With DFT (r2SCAN), we obtain for V3InO6 (R3) a D(E) averaged from about 0.4 eV below to about 0.4 eV above E<sub>F</sub> of 0.374 states/eV per atom, a spin polarisation in the vicinity of the Fermi level of 100 %, a highest spin moment of any atom of 1.923 μ_B and an E<sub>mix</sub> (ref. In<sub>2</sub>O<sub>3</sub> and V<sub>2</sub>O<sub>3</sub>, both R-3c) of 47.06 meV/atom.
With DFT (PBEsol), we obtain for a W<sub>Ti</sub> center in FeTi<sub>2</sub>V<sub>3</sub> (R-3m) (on 1 of 8 sublattice sites) a D(E) averaged from about 0.4 eV below to about 0.4 eV above E<sub>F</sub> of 0.829 states/eV per atom.
Calculations on GeNi<sub>4</sub>Zn<sub>3</sub>(1 0 0) surface (I4/mmm) (d<sub>slab</sub> = 3.8 Å) with HISS (remark: doubtful: it includes the strain energy of another functional's geometry) yield a γ<sub>surf</sub> of 1.53 J m-2.
With DFT (r2SCAN), we obtain for As<sub>2</sub>Ni<sub>3</sub>Sb<sub>2</sub>(0 1 0) surface (P2<sub>1</sub>/c) (d<sub>slab</sub> = 6.4 Å) an electron work function of 4.82 eV.
Calculations on LaAuAs (P63/mmc) with DFT (r2SCAN) yield an enthalpy of formation of -1.12 eV/atom.
Calculations on LaNi<sub>9</sub>Y<sub>2</sub> (C2/m) with hybrid DFT (HSE06) yield a D(E) averaged from about 0.4 eV below to about 0.4 eV above E<sub>F</sub> of 0.551 states/eV per atom.
With hybrid DFT (HSE06), we obtain for a Pd<sub>Al</sub> center in Al<sub>2</sub>Ru (I4/mmm) (on 1 of 18 sublattice sites) (remark: doubtful: it includes the strain energy of another functional's geometry) a ΔE<sub>sub</sub> of 1.00 eV.
With DFT (r2SCAN), we obtain for a Va<sub>Zn</sub>[0] center (site 3 of 7) in MgO<sub>8</sub>Zn<sub>7</sub> (Cm) (cell size N<sub>atoms</sub> = 32) a mean outward relaxation of the nearest neighbours around the defect of 0.167 angstrom and a maximum host-atom displacement of 0.203 angstrom.
Calculations on GaMg<sub>4</sub>SiSn<sub>2</sub>Sr<sub>4</sub> (Pm) with PET-OMAD-S (machine-learned potential) yield a v<sub>t</sub> (polycrystal) of 2.454 km s⁻¹ and a Debye temperature from elastic constants of 267.3 K.
With revTPSS, we obtain for a Ti<sub>V</sub> center in AlO<sub>4</sub>V (F-43m) (25% Ti doping) a total magnetic moment per cell of 1 μ_B and a highest spin moment of any atom of 0.154 μ_B.
Calculations on Sn substituting for Ga in Y3GaS6 (Cmc21) (1 in 4) with hybrid DFT (HSE06) yield a calculated max. energy gap near E<sub>F</sub> of 1.420 eV, a calculated HOMO-LUMO energy gap ΔE<sub>HL</sub> of 0.816 eV, a total magnetic moment per cell of 1 μ_B and a highest spin moment of any atom of 0.218 μ_B. In the lab, undoped Y3GaS6 (Cmc21) shows a band gap of 2.88 eV (powder, optical absorption edge).
Calculations on a neutral Mn vacancy in Mn2SnF6 (P-31m) (27-atom cell, from the pure elements) with DFT (LDA) (remark: doubtful: it includes the strain energy of another functional's geometry) yield a formation energy E<sub>f</sub> of 2.36 eV.
Calculations on Ge<sub>3</sub>Ta<sub>2</sub>Zr<sub>3</sub> (P6<sub>3</sub>/mcm) with HISS yield a D(E) averaged from about 0.4 eV below to about 0.4 eV above E<sub>F</sub> of 0.409 states/eV per atom.
Calculations on BaIn<sub>3</sub>Mg(1 0 0) surface (I-4m2) (d<sub>slab</sub> = 4.8 Å) with DFT (PBEsol) yield an electron work function of 3.34 eV.
With hybrid DFT (HSE06), we obtain for Ba<sub>2</sub>NiP (R3m) (remark: doubtful: it includes the strain energy of another functional's geometry) an enthalpy of formation of -0.70 eV/atom.
With DFT (r2SCAN), we obtain for Ca2FeN2 (C2/m) (remark: not the ground state) a calculated E<sub>gap</sub> of 0.00 eV.